According to r²SCAN, orthorhombic ZrCu3 [Pmmn, orthorhombic] has a vF (rms) of 3.96 10⁵ m/s, an ωp (E ∥ a) of 3.40 eV, a plasma frequency ωp along b of 4.81 eV and an ωp (E ∥ c) of 3.99 eV.

According to HISS, defect chalcopyrite CdAl2Te4 [I-4] has a HISS-predicted energy gap of 2.85 eV and a calculated smallest vertical gap relative to the band gap Eg, both from HISS of 0.00 eV.

Experiment gives Sr3BiN (Pm-3m) an optical gap of 0.89 eV (at an unstated temperature, by diffuse reflectance, on a powder). At the QSGW with the vertex level, cubic antiperovskite Sr3BiN shows a quasiparticle band gap from QSGW including vertex corrections of 1.41 eV and a lowest direct QP bandgap (QSGW incl. vertex correction) of 1.41 eV.

At the r²SCAN level, the (102) surface of CeIrAl4Si2 [P4/mmm] shows a surface energy σ of 1.12 J/m2.